Computed values

| formula | symmetry | case | method | remark | result | measured |
|---|---|---|---|---|---|---|
| cubic diamond (carbon) | - | pair made of a substitutional B dopant and a substitutional Ge dopant | r2SCAN | - | (0/+) defect level above the top of the valence band 0.07 eV; acceptor ionization energy (-/0) 1.15 eV | - |
| AgBi4F13 | I-4 | O on F's site, site 2c at 0 0.5 0.25 | r²SCAN with HSE06 band edges | further charges may be stable | acceptor ionization energy (-/0) 1.49 eV; (-/0) defect level below the bottom of the conduction band 4.18 eV | - |
| Ni2ZrSn | Fm-3m | (111) surface, ending in half a plane of Sn over Ni | r2SCAN | - | work function Φ 4.7 eV | - |
| full-Heusler Co2FeAl | - | - | r2SCAN | - | formation energy -0.4 eV/atom | Co2FeAl (alloy, Pm-3m): formation enthalpy -90 kJ/mol, or -0.2332 eV/atom (298 K, high-temperature direct synthesis calorimetry) |
| SrAs | P-62m | (11-20) surface, ending in Sr over 2 Sr and 6 As, from the bulk band edges | HSE06 | - | ionization potential 2.0 eV | - |
| ordered Cd0.5Zn0.5GeP2 | I-4 | H interstitial defect | r²SCAN with HSE06 band edges | - | zero-phonon transition energy for hole capture by the q = -1 defect 0.94 eV; relaxation energy for hole capture in charge state -1 0.26 eV; avg. phonon energy (h⁺ capture at q = -1) 34 meV; Huang–Rhys factor (lower bound) for hole capture in the -1 charge state 7.7; classical energy barrier for hole capture by multiphonon emission at charge -1 0.44 eV; emission peak energy for radiative hole capture in charge state -1 0.68 eV | - |
| NaMoSbO5 | P21/c | (100) surface, ending in Sb over O | r2SCAN | - | average surface stress (fxx + fyy)/2 (positive in tension) 0.1 N/m | - |
| Ag2CdGeTe2Se2 | C2 | N on Se's site, in the growth that favours it most | r²SCAN+rVV10 with HSE06 band edges | - | defect formation energy E^f for a mid-gap Fermi level 2.95 eV | - |
| wurtzite gallium mononitride | - | Mg_i diffusion, q=+2 | RPA+ on HSE06's orbitals | this method missed its lab check | migration energy Em for 3D transport 2.15 eV | - |
| Pb3ZrTi2O9 | Pmm2 | O-site vacancy, 1d site at (0.5, 0.5, 0.11), at the chemical potential limit giving the lowest defect formation energy | r²SCAN with HSE06 band edges | - | defect formation energy E^f for a mid-gap Fermi level 0.55 eV | - |
| 4H-carborundum | - | pair made of C on the Si site and an O interstitial defect | HSE06 | C_Si–O_i(+3) can rearrange into a lower defect; the host may rearrange around C_Si–O_i(+3); C_Si–O_i can rearrange into a lower defect | metastable (2+/3+) defect level above the top of the valence band 0.17 eV; metastable (2+/3+) defect level below the bottom of the conduction band 2.97 eV | - |
| L21 Pd2TiSn(111) surface | - | outermost layer half a plane of Sn, subsurface Pd | r2SCAN | - | average surface stress (fxx + fyy)/2 (positive in tension) 2.4 N/m | - |
| SnO (tin(II) oxide) | Pmn21 | Cu interstitial defect, at the chemical potential limit most favorable to the defect | r²SCAN+rVV10 with HSE06 band edges | - | defect formation energy E^f for a mid-gap Fermi level 0.90 eV | - |
| ordered AgAlTe1.5Se0.5(110) surface | C2 | outermost layer Ag, subsurface Te, from the bulk band edges | r²SCAN+rVV10 | - | electron affinity χ 3.7 eV | - |
| PrPt(110) surface | Cmcm | outermost layer Pr, subsurface Pt | r2SCAN | - | surface energy per unit area 1.2 J/m2 | - |
| Mg2Rh3Zn(110) surface | Cmmm | outermost layer half a plane of Rh, subsurface Mg, Rh and Zn | r2SCAN | - | work function Φ 4.0 eV | - |